Computed values

PdTa<sub>2</sub>Se<sub>5</sub>, neutral Pd<sub>Se</sub> (next to 3 Ta) in a sheet, 32-atom simulation cell | GGA-PBEsol (remark: doubtful) | work function 4.97 eV
ordered Sn<sub>0.0625</sub>Si<sub>0.4375</sub>Ge<sub>0.5</sub> (#119), neutral H<sub>i</sub>, 32-atom simulation cell | GGA-PBE (remark: doubtful) | net spin magnetic moment per cell 0.221 μ_B | largest local magnetic moment (spin contribution) 0.031 μ_B
MoPt, slab model of the (100) surface, film thickness ca. 9 Å, {0001} surface in the underlying hexagonal setting, Ti substitution at the outermost Mo positions | GGA-PBE | density of states within about 0.2 eV of the Fermi energy 1.207 states/eV per atom
ordered BaHf<sub>0.25</sub>Zr<sub>0.75</sub>S<sub>3</sub> (#2) | GGA-PBEsol | computed bandgap energy 0.96 eV
Ba<sub>2</sub>CaMoO<sub>6</sub> (#87), La<sub>Ba</sub>, 1/6 substitution | GGA-PBE (remark: doubtful: the moment doesn't fit the electron count, so bands are partly filled on this k-mesh) | net spin magnetic moment per cell 0.622 μ_B | largest local magnetic moment (spin contribution) 0.122 μ_B
VW2N3 (Amm2), (010) surface, 7.1 Å film | r2SCAN+SOC | density of states within about 0.2 eV of the Fermi energy 0.407 states/eV per atom
NaTmO<sub>2</sub> (001) surface (#141), thickness t = 10.3 Å | SevenNet-0 (machine-learned potential) | surface formation energy 0.76 J m-2
ordered W<sub>0.75</sub>Mo<sub>0.25</sub>S<sub>0.5</sub>Se<sub>1.5</sub> (#156), Cl<sub>S</sub> (next to 3 Mo), 1/6 substitution | PBE+D3(BJ) | lattice constant a 3.247 Å | c 25.21 Å | avg. dopant–NN distance (3 neighbors) 2.500 Å | relative change in volume per atom 0.026 %
Si<sub>2</sub>CN<sub>4</sub> (100) surface (#41), thickness t = 13.8 Å | optB88-vdW | ionization potential (IP) 6.75 eV
CaCo<sub>2</sub>As<sub>2</sub> (#139), Ge<sub>As</sub>, 10% Ge substitution | GGA-PBEsol (remark: doubtful: the average over energy may be far from the value at the Fermi level itself, and can even change the other way) | spin polarisation in the vicinity of the Fermi level 8.51 %
ordered In<sub>0.5</sub>Ga<sub>0.5</sub>Se (#160), 2D slab, layer count 2 | PBEsol+D3(BJ) | computed bandgap energy 1.16 eV
ilmenite-type magnesium metagermanate, neutral V<sub>O</sub>, 40-atom simulation cell | HSE06@PBE | computed largest gap near E<sub>F</sub> 3.783 eV | computed gap between the highest occupied and lowest unoccupied levels 3.783 eV [experiment: undoped MgGeO3 (Pbca): optical gap = 5.68 eV (polycrystal, 295 K, diffuse reflectance)]
hafnium trisulfide (#11), 2D slab, number of layers: 1 | PBE+D3(BJ) | nearest-neighbor distance averaged over all atoms 2.334 Å | thickness between the outermost atoms 5.866 Å | lattice constant a 3.573 Å | b lattice parameter 5.060 Å
In<sub>8</sub>PN<sub>3</sub>As<sub>4</sub> (#160) | r²SCAN (remark: doubtful: it includes the strain energy of another functional's geometry) | mixing energy relative to In<sub>2</sub>PAs and In<sub>2</sub>NAs in the R3m structure 18.67 meV per atom
MgAg<sub>2</sub> (#12), neutral V<sub>Mg</sub>, Ag-rich environment, 36 atoms per supercell | AM05 (remark: doubtful: it includes the strain energy of another functional's geometry) | E<sub>f</sub> 1.25 eV
SnPtS<sub>2</sub>Se<sub>2</sub> (#6) | r2SCAN+rVV10 | average electron effective mass 0.70 mₑ